Formula; Symmetry; Case; experiment; Theory; Bulk modulus K [GPa]
tetragonal TiAl3; P4/mmm; -; TiAl3 (I4/mmm): bulk modulus 97 GPa (ultrasonic pulse echo); DFT (PBEsol); 96
TaP; I41md; -; bulk modulus 225 GPa (synchrotron XRD in a diamond anvil cell); DFT (PBEsol); 221
hexagonal Li3P; P63/mmc; +1% biaxial strain in the (11-20) plane; Li3P (hexagonal Na3As-type, P63/mmc): bulk modulus 30 GPa (powder, 300 K, XRD pressure-volume data); DFT (PBEsol); 38
Ru2CuAl; I-4m2; -; -; DFT (r2SCAN); 225
cubic Na4Cl3F; Pm-3m; -; -; DFT (PBEsol); 28
NbMo; Pm-3m; -; -; DFT (r2SCAN); 225
TiMo3; Cmmm; -; -; PET-OMat-S (machine-learned potential); 205
trigonal In2PAs; P3m1; -; -; PET-OMAD-S (machine-learned potential); 59
zinc-blende BP; -; +3% biaxial strain in the (001) plane; unstrained BP (zincblende, F-43m): bulk modulus 170 GPa; DFT (PBEsol); 142
Mg3BiSb; C2/m; -; -; DFT (PBEsol); 42
rock-salt CaO; Fm-3m; at 16 GPa; CaO (Fm-3m) at ambient pressure: bulk modulus 111.2 GPa (powder); DFT (PBEsol); 182
tetragonal Ru2RhPt; I4/mmm; -; -; DFT (PBEsol); 321
graphite (C); P63/mmc; +2.4% biaxial strain in the (0001) plane; unstrained C (graphite, P63/mmc): bulk modulus 33 GPa (298 K); rev-vdW-DF2; 127
tetragonal Li2CP2; I4/mmm; -; -; PET-OMat-S (machine-learned potential); 21
rock-salt KF; -; -; bulk modulus 34.2 GPa (4.2 K); DFT (PBEsol); 34
rhombohedral CdGeN2; R-3m; -; -; DFT (PBEsol); 189